1. lead tin carbide (PbSnC2) in P3m1, #156: DFT (PBEsol) minimum optical phonon frequency ω_min at the Γ point (imaginary modes negative) 53.29 cm⁻¹
2. cadmium indium aluminum oxide (CdInAlO4) in R3m, #160: DFT (PBEsol) minimum optical phonon frequency ω_min at the Γ point (imaginary modes negative) 68.67 cm⁻¹
3. AuAsP2Se7 in C2, #5: SevenNet-l3i5+D3(BJ) (machine-learned potential) minimum optical phonon frequency ω_min at the Γ point (imaginary modes negative) 24.03 cm⁻¹
4. Ru-Co-Ni compound Ru3Co3Ni in R3m, #160: MACE-MPA-0 (machine-learned potential) minimum optical phonon frequency ω_min at the Γ point (imaginary modes negative) 58.20 cm⁻¹
5. gallium aluminum nitride (GaAl2N3) in P3m1, #156: DFT (PBEsol) minimum optical phonon frequency ω_min at the Γ point (imaginary modes negative) 144.6 cm⁻¹, average ε∞ 4.984, directionally averaged long-wavelength refractive index 2.232, birefringence (ne − no) -0.003; vs experiment: GaAl2N3 (alloy, P63mc): refractive index = 2.174 (film, in the basal plane, prism coupling at 632.8 nm)
6. Li2TaAsO6 in R-3, #148: PET-OMat-S (machine-learned potential) minimum optical phonon frequency ω_min at the Γ point (imaginary modes negative) 109.0 cm⁻¹
7. GaAlN2 in P4/mmm: DFT (PBE) minimum optical phonon frequency ω_min at the Γ point (imaginary modes negative) 215.5 cm⁻¹, average ε∞ 6.638; vs experiment: Al0.5Ga0.5N (alloy, P63mc): electronic permittivity = 4.4 (film, in the basal plane, infrared ellipsometry)
8. In5AsSb4 in Imm2: SevenNet-0+D3(BJ) (machine-learned potential) minimum optical phonon frequency ω_min at the Γ point (imaginary modes negative) 32.02 cm⁻¹
9. CaSnS2 in R-3m: SevenNet-0 (machine-learned potential) minimum optical phonon frequency ω_min at the Γ point (imaginary modes negative) -58.88 cm⁻¹
10. Zr2NTe in P4/mmm, #123: SevenNet-0 (machine-learned potential) minimum optical phonon frequency ω_min at the Γ point (imaginary modes negative) -294.5 cm⁻¹
11. SiGe7 in P-43m, #215, -2% isotropic strain within the (110) plane: MACE-MPA-0 (machine-learned potential) minimum optical phonon frequency ω_min at the Γ point (imaginary modes negative) 78.63 cm⁻¹
12. Sr-Al compound SrAl4 in I4/mmm, #139: DFT (PBEsol) minimum optical phonon frequency ω_min at the Γ point (imaginary modes negative) 65.62 cm⁻¹
13. Al2NP in P3m1, #156, -1.2% isotropic strain within the (10-10) plane: PET-MAD-S 1.6 (machine-learned potential) minimum optical phonon frequency ω_min at the Γ point (imaginary modes negative) 169.6 cm⁻¹
14. cuprite Cu2O, uniaxial strain ε = +4.5% along [110]: DFT (PBE) minimum optical phonon frequency ω_min at the Γ point (imaginary modes negative) 54.97 cm⁻¹
15. Al2AsP in P3m1, #156, +3% isotropic strain within the (10-10) plane: SevenNet-0 (machine-learned potential) minimum optical phonon frequency ω_min at the Γ point (imaginary modes negative) 101.7 cm⁻¹
16. chalcopyrite BeSiN2, uniaxial strain ε = -1.2% along [001]: DFT (PBE) minimum optical phonon frequency ω_min at the Γ point (imaginary modes negative) 439.2 cm⁻¹, average ε∞ 4.572, directionally averaged long-wavelength refractive index 2.138, birefringence (ne − no) 0.007
17. Mg2SSe in P4/mmm, -1.5% uniaxial strain along [110]: DFT (PBEsol) minimum optical phonon frequency ω_min at the Γ point (imaginary modes negative) 90.87 cm⁻¹
18. LiPF6 in R-3, +2% biaxial strain in the (0001) plane: DFT (PBE) minimum optical phonon frequency ω_min at the Γ point (imaginary modes negative) 43.40 cm⁻¹, average ε∞ 1.832, directionally averaged long-wavelength refractive index 1.354, birefringence (ne − no) 0.000
19. tetragonal perovskite BaTiO3, 2 GPa: PBEsol+U (remark: doubtful) minimum optical phonon frequency ω_min at the Γ point (imaginary modes negative) 155.4 cm⁻¹
20. SiGe in P-3m1, #164, +2.4% isotropic strain within the (11-20) plane: DFT (LDA) minimum optical phonon frequency ω_min at the Γ point (imaginary modes negative) 80.07 cm⁻¹
21. Ba5Cl2Br8 in P4/n, #85: DFT (PBEsol) minimum optical phonon frequency ω_min at the Γ point (imaginary modes negative) 39.75 cm⁻¹
22. BiSbSe2Te, atomically thin sheet, biaxially strained in plane by +2%: PET-OMat-S (machine-learned potential) minimum optical phonon frequency ω_min at the Γ point (imaginary modes negative) 41.58 cm⁻¹
23. Mo2S3Se in P3m1, #156, uniaxial strain ∥ [1-100]: +3%, transverse dimensions constant: MACE-MPA-0+D3(BJ) (machine-learned potential) minimum optical phonon frequency ω_min at the Γ point (imaginary modes negative) 23.11 cm⁻¹
24. InN in F-43m, -3% biaxial strain in the (001) plane, other dimensions held: PBE+D3(BJ) minimum optical phonon frequency ω_min at the Γ point (imaginary modes negative) 489.2 cm⁻¹
25. ZrSSe, sheet: DFT (PBEsol) minimum optical phonon frequency ω_min at the Γ point (imaginary modes negative) 78.28 cm⁻¹
26. cubic PbTiO3 in Pm-3m, #221: DFT (PBE) minimum optical phonon frequency ω_min at the Γ point (imaginary modes negative) -183.6 cm⁻¹, average ε∞ 8.545, directionally averaged long-wavelength refractive index 2.923, birefringence (ne − no) 0.000; vs experiment: PbTiO3 (P4mm): electronic permittivity = 7 (300 K); PbTiO3 (tetragonal, P4mm): refractive index = 2.75 (at 589 nm)
27. Al3P2As in P3m1, +1.5% biaxial strain in the (10-10) plane: DFT (PBEsol) minimum optical phonon frequency ω_min at the Γ point (imaginary modes negative) 75.74 cm⁻¹
28. orthorhombic tridymite (SiO2) in C222_1, #20: DFT (r2SCAN) minimum optical phonon frequency ω_min at the Γ point (imaginary modes negative) 51.06 cm⁻¹
29. L11 NiCu in R-3m, #166, 1.5 GPa: MACE-MPA-0 (machine-learned potential) minimum optical phonon frequency ω_min at the Γ point (imaginary modes negative) 122.2 cm⁻¹
30. BN in F-43m, #216, -1% isotropic strain within the (001) plane: CHGNet 0.3.0 (machine-learned potential) minimum optical phonon frequency ω_min at the Γ point (imaginary modes negative) 795.9 cm⁻¹
31. t-Te: r2SCAN+D3(BJ) minimum optical phonon frequency ω_min at the Γ point (imaginary modes negative) 88.86 cm⁻¹
32. Ag-Mo compound AgMo3 in P4/mmm, #123: EAM (force field) (remark: doubtful: it relaxed to a cell whose proportions differ from the given one's by over 8%) minimum optical phonon frequency ω_min at the Γ point (imaginary modes negative) 137.0 cm⁻¹